DFT results

## WTiC2 (space group R-3m, No. 166)
LAK results
remark: doubtful: it includes the strain energy of another functional's geometry
E_form: -0.43 eV/atom

## KYTi2O6 (space group P4/mmm, No. 123), at 6 GPa
DFT (r2SCAN) results
theoretical minimum direct energy gap: 2.657 eV

## Ga2Al2P3As (space group Pm)
GFN1-xTB (tight binding) results
mean atomic volume: 22.1 Å3/atom

## paraelectric LiNbO3, at 8 GPa
HSE06@PBE results
theoretical minimum direct energy gap: 4.716 eV
observed: LiNbO3 (R3c) at ambient pressure: smallest direct gap = 4.0 eV (single crystal, 298 K, direct transition)

## W5GeSi9 (space group Fmm2), -1.6% uniaxial strain along [010]
DFT-PBE results
distance from tungsten to the furthest atom in its first coordination sphere: 2.679 Å
mean transverse strain ε_trans: 0.228 %

## ordered Sn0.5Ge0.5Bi2Se2Te2, atomically thin sheet
HSE06@PBE results
remark: doubtful: the step to a band edge, which was taken from another method's bands, may not hold here
theoretical band gap: 0.33 eV

## Ge2C3 (space group R3m, No. 160)
GFN1-xTB (tight binding) results
mean atomic volume: 11.4 Å3/atom

## ordered W0.5Mo0.5S0.75Se1.25 (space group P3m1, No. 156)
MACE-MPA-0+D3(BJ) (machine-learned potential) results
mean atomic volume: 19.5 Å3/atom

## NbTi3O8 (space group C2/m, No. 12), biaxial ε∥ = -1.2%, (100) plane
PET-MAD-S 1.6 (machine-learned potential) results
strain energy per atom: 2.498 meV/atom
mean biaxial stress (tension positive): -3.120 GPa

## δ-WN (space group P-6m2, No. 187), biaxial ε∥ = +1.6%, (0001) plane
revPBE results
theoretical band gap: 0.00 eV

## MoReSe4, sheet, +1% biaxial strain in its plane
DFT-PBEsol results
work function φ: 4.36 eV

## MnNbSi2 (space group P2_1, No. 4), +1.6% [010] uniaxial strain
DFT (r2SCAN) results
magnetization M: 0.54 Bohr magnetons per atom

## Al6N5As (space group P3m1, No. 156)
DFT-PBEsol results
E_form: -1.16 eV/atom

## NiAs-type AlAs (space group P6_3/mmc, No. 194)
DFT-PBE results
mean atomic volume: 18.6 Å3/atom
observed: AlAs (F-43m): volume = 22.67 Å³/atom (diffraction)

## zincblende CuCl (space group F-43m, No. 216)
rev-vdW-DF2 results
Hill shear modulus: 6.47 GPa
Young's modulus E in the Hill approximation: 18.68 GPa
C11: 61.00 GPa
C12: 52.10 GPa
C44: 8.31 GPa
observed: shear modulus = 8.9 GPa, Young's modulus = 24.8 GPa, C11 = 45.4 GPa (sphalerite), C12 = 36.3 GPa (single crystal, 300 K), C44 = 15.7 GPa (cubic ZnS structure)

## m-HfO2, biaxial ε∥ = -1.5%, (001) plane
rSCAN results
theoretical band gap: 4.67 eV
observed: unstrained HfO2 (monoclinic, P21/c): band gap = 5.7 eV